Calculated properties

Compound	Space group	Case	Method	Remark	Result	expt.
MgPd2Sb	Immm	-	DFT (r2SCAN)	-	lattice parameter a 4.589 angstrom; lattice parameter b 4.602 angstrom; cell parameter along the c axis 6.473 angstrom; mass density 8.719 g/cm3; mean nearest-neighbour distance 2.807 angstrom; average distance between Pd and its 8 nearest neighbours 2.810 angstrom	-
Tl2HSeBr	P21/m	-1.2% biaxial strain in the (001) plane	DFT (r2SCAN)	-	lattice parameter a 6.516 angstrom; lattice parameter b 4.776 angstrom; cell parameter along the c axis 9.495 angstrom; mass density 6.734 g/cm3; mean nearest-neighbour distance 2.450 angstrom; smallest first-neighbour distance of bromine 3.086 angstrom	-
AlPtTi	P6$_3$/mmc, No. 194	-1.2% strain applied along the [11$\bar{2}$0] axis	DFT (r2SCAN)	-	lattice parameter a 4.409 angstrom; cell parameter along the c axis 5.461 angstrom; mass density 9.835 g/cm3; mean nearest-neighbour distance 2.595 angstrom; smallest first-neighbour distance of aluminum 2.528 angstrom; first-shell Al bond distance (max.) 2.898 angstrom	unstrained AlPtTi (P63/mmc): a = 4.393, c = 5.484 Å (single crystal, single-crystal X-ray diffraction)
As$_4$Ga$_4$InSb	R3m, No. 160	-	DFT (r2SCAN)	-	lattice parameter a 4.126 angstrom; cell parameter along the c axis 51.04 angstrom; mass density 5.397 g/cm3; mean nearest-neighbour distance 2.503 angstrom	-
CrO$_2$Sn	P6$_3$/mmc, No. 194	+0.75% isotropic strain within the (11$\bar{2}$0) plane	DFT (r2SCAN)	-	lattice parameter a 3.071 angstrom; cell parameter along the c axis 13.19 angstrom; mass density 6.292 g/cm3; mean nearest-neighbour distance 2.093 angstrom; smallest first-neighbour distance of chromium 2.020 angstrom; first-shell Cr bond distance (max.) 2.030 angstrom	-
Pt$_3$Si$_3$Ti$_2$Zr	P3m1, No. 156	-2% isotropic strain within the (0001) plane	DFT (r2SCAN)	-	lattice parameter a 4.117 angstrom; cell parameter along the c axis 10.51 angstrom; mass density 9.214 g/cm3; mean nearest-neighbour distance 2.530 angstrom; smallest first-neighbour distance of zirconium 2.596 angstrom; first-shell Zr bond distance (max.) 2.684 angstrom	-
CuO$_6$Y$_3$	P$\bar{1}$, No. 2	-	DFT (r2SCAN)	-	lattice parameter a 3.579 angstrom; lattice parameter b 5.393 angstrom; cell parameter along the c axis 6.826 angstrom; mass density 5.502 g/cm3; mean nearest-neighbour distance 2.029 angstrom	-
AgGeInSe$_4$	I$\bar{4}$, No. 82	-	hybrid DFT (HSE06)	-	lattice parameter a 5.861 angstrom; cell parameter along the c axis 11.01 angstrom; mass density 5.370 g/cm3; mean nearest-neighbour distance 2.453 angstrom; smallest first-neighbour distance of selenium 2.375 angstrom; first-shell Se bond distance (max.) 2.684 angstrom	-
Mn$_4$Si$_3$SnY$_2$	Amm2, No. 38	-	DFT (r2SCAN)	-	lattice parameter a 5.625 angstrom; lattice parameter b 5.590 angstrom; cell parameter along the c axis 10.85 angstrom; mass density 5.848 g/cm3; mean nearest-neighbour distance 2.536 angstrom	-
Al$_2$BaSi$_2$	P$\bar{3}$m1, No. 164	-	DFT-PBEsol	-	lattice parameter a 4.218 angstrom; cell parameter along the c axis 7.662 angstrom; mass density 3.482 g/cm3; mean nearest-neighbour distance 2.683 angstrom	-
Hg$_4$MgSTe$_4$	I$\bar{4}$m2, No. 119	+1.5% isotropic strain within the (001) plane	DFT (r2SCAN)	-	lattice parameter a 4.637 angstrom; cell parameter along the c axis 31.03 angstrom; mass density 6.816 g/cm3; mean nearest-neighbour distance 2.766 angstrom; smallest first-neighbour distance of tellurium 2.798 angstrom; first-shell Te bond distance (max.) 2.852 angstrom	-
GaO$_6$Y$_3$	Cmc2$_1$, No. 36	at 12 GPa	hybrid DFT (HSE06)	-	lattice parameter a 8.616 angstrom; lattice parameter b 10.80 angstrom; cell parameter along the c axis 5.295 angstrom; mass density 5.830 g/cm3; mean nearest-neighbour distance 1.994 angstrom; smallest first-neighbour distance of gallium 1.802 angstrom	GaO6Y3 (Cmc21): a = 8.843, b = 11.098, c = 5.398 Å (powder, 295 K, X-ray diffraction, on the paper's own axes)
AlAsGa$_2$P$_2$	Imm2, No. 44	-	DFT (r2SCAN)	-	lattice parameter a 3.908 angstrom; lattice parameter b 11.72 angstrom; cell parameter along the c axis 5.526 angstrom; mass density 3.979 g/cm3; mean nearest-neighbour distance 2.375 angstrom; smallest first-neighbour distance of arsenic 2.430 angstrom	-
BaCuFeO$_5$Y	P4mm, No. 99	-	DFT (r2SCAN)	not the ground state	lattice parameter a 3.866 angstrom; cell parameter along the c axis 7.749 angstrom; mass density 6.104 g/cm3; mean nearest-neighbour distance 2.069 angstrom; smallest first-neighbour distance of oxygen 1.833 angstrom; first-shell O bond distance (max.) 1.996 angstrom	a = 3.86, c = 7.64 Å
AuBiOS	Cmme, No. 67	-	DFT (r2SCAN)	-	lattice parameter a 5.639 angstrom; lattice parameter b 5.664 angstrom; cell parameter along the c axis 9.236 angstrom; mass density 10.22 g/cm3; mean nearest-neighbour distance 2.368 angstrom	-
Ni3Sn4	C2/m	at 15 GPa	DFT (r2SCAN)	-	lattice parameter a 11.76 angstrom; lattice parameter b 3.920 angstrom; cell parameter along the c axis 5.051 angstrom; mass density 9.657 g/cm3; mean nearest-neighbour distance 2.502 angstrom; smallest first-neighbour distance of nickel 2.454 angstrom	Ni3Sn4 (C2/m): a = 12.214, b = 4.06, c = 5.219 Å (diffraction, on the paper's own axes); Ni3Sn4 (C2/m) at ambient pressure: density = 8.65 g/cm³ (298 K)